| formula | symmetry | system | method | remark | result | measured |
|---|---|---|---|---|---|---|
| Cs2Rb2BeAsP | R3m | (0001)-plane biaxial strain: +2.25%, cell clamped out of plane | r2SCAN | without LO-TO splitting | ω_max(Γ) 816 cm-1 | - |
| Sc2NiPtSb2 | P-4m2 | - | PET-OMAD-S (machine-learned potential) | - | Hill shear modulus 59.35 GPa; Young's modulus E in the Hill approximation 151.0 GPa; max. Γ phonon freq. (computed cell) 268.5 cm-1; ΔH_mix relative to ScPtSb (F-43m) and ScNiSb (F-43m) 10.14 meV per atom; Poisson's ratio (Voigt–Reuss–Hill average) 0.273; longitudinal acoustic velocity (polycrystalline average) 4.798 km s⁻¹ | - |
| Hf4AsGaN2 | P-6m2 | - | LDA | - | calculated band gap 0.0 eV | - |
| Y3Zn2Si | P4/mmm | - | PBEsol | - | density of electronic states g(E) within roughly 0.2 eV on either side of the Fermi level 0.673 states/eV per atom; Hill shear modulus 30.18 GPa; Young's modulus E in the Hill approximation 79.46 GPa; c11 93.04 GPa; c12 59.99 GPa; c13 59.71 GPa | - |
| Zn6S5Se | P3m1 | - | mBJ | - | calculated band gap 3.1 eV | - |
| BaAgN2 | P4/mmm | - | HSE12s+SOC | - | calculated band gap 0.0 eV | - |
| LaSi4Ge | Cm | - | r2SCAN | - | ρ_calc 4.665 g/cc; mean nearest-neighbor separation 2.556 angstrom; a 11.54 angstrom; lattice constant b 3.784 angstrom; c lattice constant 6.291 angstrom; β (conventional cell) 123.0 degrees | - |
| Ga3PSb2 | I-4m2 | at p = 1 GPa | r2SCAN | - | volume change -1.550 % | - |
| InSi2HS | P3m1 | - | r²SCAN+rVV10 | - | ρ_calc 3.256 g/cc; mean nearest-neighbor separation 2.075 angstrom; a 3.860 angstrom; c lattice constant 8.066 angstrom; average distance from the In site to its 4 nearest neighbors 2.536 angstrom | - |
| NbAuAl | I4mm | - | PBEsol | - | volume 16 Å³ per atom | - |
| TiVAlN | P-6m2 | - | PBEsol | - | E_form -1.1 eV/atom | - |
| L12 MnNi3 | Pm-3m | +2% [001] uniaxial strain | LDA | - | volume 10 Å³ per atom | unstrained MnNi3 (Pm-3m): volume 11.60 Å³/atom (diffraction) |